Simulation summary

Rb4CdP2 (R-3m), temperature: 300 | Boltzmann equation in PET-MAD, on a structure that the potential relaxed and DFT didn't | mean lattice thermal conductivity at 300 K by the Boltzmann equation in a learned potential 0.86 W/(m K) | lattice thermal conductivity in its best direction at 300 K by the Boltzmann equation in a learned potential 0.89 W/(m K) | lattice thermal conductivity in its worst direction at 300 K by the Boltzmann equation in a learned potential 0.80 W/(m K) | ratio of the best direction's lattice thermal conductivity to the worst's at 300 K by the Boltzmann equation in a learned potential 1.11 | mean lattice thermal conductivity with one isotope of each element at 300 K by the Boltzmann equation in a learned potential 0.86 W/(m K) | mean width of the phonons, as a share of their frequency, at 300 K by the Boltzmann equation in a learned potential 4.4 %
tetragonal zircon BVO (I41/amd), temperature: 300 | Boltzmann equation in PET-MAD, on a structure that the potential relaxed and DFT didn't | mean lattice thermal conductivity at 300 K by the Boltzmann equation in a learned potential 2.11 W/(m K) | lattice thermal conductivity in its best direction at 300 K by the Boltzmann equation in a learned potential 3.18 W/(m K) | lattice thermal conductivity in its worst direction at 300 K by the Boltzmann equation in a learned potential 1.58 W/(m K) | ratio of the best direction's lattice thermal conductivity to the worst's at 300 K by the Boltzmann equation in a learned potential 2.02 | mean lattice thermal conductivity with one isotope of each element at 300 K by the Boltzmann equation in a learned potential 2.11 W/(m K) | mean width of the phonons, as a share of their frequency, at 300 K by the Boltzmann equation in a learned potential 6.0 %; vs measured: BiVO4 (C2/c): thermal conductivity 1.74 W/(m K) (polycrystal, 96% dense, 295 K, laser flash diffusivity with DSC heat capacity)